Computed values

We ran DFT-PBEsol on Ta2Ru2Ni3Si8 [R3m] and found that its near-Fermi-level density of states (DOS, window half-width ≈ 0.4 eV) is 0.464 states/eV per atom.
We ran DFT-PBEsol on orthorhombic SnGeSi$_2$O$_8$ [Immm, no. 71] (at 12 GPa) and found that its reciprocal of the direction-averaged inverse hole effective mass is 1.255 m₀.
When HfWO5 [Pm] is calculated with DFT-PBE, the cell volume per atom is 14.0 Å^3/atom.
We ran r2SCAN+rVV10 on rhombohedral Cs$_2$LiLuCl$_6$ [R$\bar{3}$m, no. 166] and found that its reciprocal of the direction-averaged inverse hole effective mass is 1.886 m₀.
When CuFe [P-6m2] is calculated with SevenNet-0 (machine-learned potential), the enthalpy of formation is 0.12 eV/atom. Experimentally, CuFe (alloy, Fm-3m) has a formation enthalpy of 25.99 kJ/mol (DSC heat of decomposition into Fe and Cu).
When monoclinic GeSi$_5$N$_8$ [Pm, no. 6] (-2% biaxial strain in the (001) plane) is calculated with HSE06@PBE, the computed smallest direct gap is 5.931 eV.
We ran rVV10 on ZrAs [Fm-3m] and found that its bulk modulus is 113 GPa.
We ran PET-OMat-S (machine-learned potential) on tetragonal Pt$_3$Ni$_3$GeSi$_2$ [I$\bar{4}$m2, no. 119] and found that its elastic stiffness coefficient c$_{44}$ is 51.63 GPa.
When trigonal Li$_2$RhGaO$_4$ [P$\bar{3}$m1, no. 164] is calculated with DFT-PBEsol, the computed smallest direct gap is 0.563 eV.
When trigonal Hg$_3$S$_2$Se [P3m1, no. 156] is calculated with MACE-MPA-0+D3(BJ) (machine-learned potential) (remark: without LO-TO splitting), the maximum zone-center phonon frequency (no LO-TO splitting) is 264 cm^-1.
When orthorhombic Pb$_2$ZrTiO$_6$ [Pmm2, no. 25] (-4.5% uniaxial strain along [010]) is calculated with DFT-PBEsol, the longest Zr bond length in the first coordination shell is 2.543 angstrom and the avg. transverse strain ε$_T$ is 2.617 %.
When tetragonal ScGaAlN$_3$ [I4mm, no. 107] (-1% biaxial strain in the (001) plane) is calculated with DFT (LDA), the computed smallest direct gap is 0.621 eV.
When orthorhombic Hf$_2$TiN$_3$ [Immm, no. 71] (+0.8% biaxial strain in the (001) plane) is calculated with DFT-PBE, the cell volume per atom is 11.2 Å^3/atom.
We ran DFT-PBEsol on tetragonal WMoO$_6$ [P4/n, no. 85] (+2.4% biaxial strain in the (001) plane) and found that its cell volume per atom is 14.0 Å^3/atom.
When FeAlNAs [P3m1] is calculated with DFT-HSE06 (remark: not the ground state), the largest single-site spin moment (m$_{max}$) is 3.893 Bohr magnetons.
We ran PBE+D3(BJ) on rhombohedral InP [R$\bar{3}$m, no. 166] (remark: doubtful) and found that its CBM effective mass is 0.26 m₀. When InP (F-43m) is measured, the electron mass is 0.077 m_e (at Γ).
When Co5Cu [P-6m2] is calculated with DFT-PBE, the enthalpy of formation is 0.04 eV/atom.
When tetragonal InScN$_2$ [P4/mmm, no. 123] is calculated with DFT-PBEsol (remark: doubtful), the reciprocal of the direction-averaged inverse hole effective mass is 0.528 m₀.
When trigonal Ca$_2$NF [P$\bar{3}$m1, no. 164] is calculated with DFT-PBEsol, the CBM effective mass is 0.35 m₀.
We ran MACE-MPA-0 (machine-learned potential) on tetragonal BaFe$_2$PbO$_6$ [P4/mmm, no. 123] (remark: without LO-TO splitting) and found that its maximum zone-center phonon frequency (no LO-TO splitting) is 419 cm^-1.
We ran r2SCAN0 on α-quartz BeF2 [P3121] and found that its computed smallest direct gap is 12.07 eV.
We ran DFT-PBE on monoclinic GeSi$_3$C$_4$ [Cm, no. 8] (-2% biaxial strain in the (001) plane) and found that its near-Fermi-level density of states (DOS, window half-width ≈ 0.2 eV) is 0.171 states/eV per atom, its strain energy is 10.04 meV atom⁻¹ and its average in-plane stress (tensile positive) is -7.245 GPa.
We ran DFT-r2SCAN on HfSi2GeO8 [P-1] (at 12 GPa) and found that its reciprocal of the direction-averaged inverse hole effective mass is 1.527 m₀.
When CuCdSn2O6 [R3] is calculated with AM05 (remark: doubtful: it includes the strain energy of another functional's geometry), the enthalpy of formation is -1.19 eV/atom.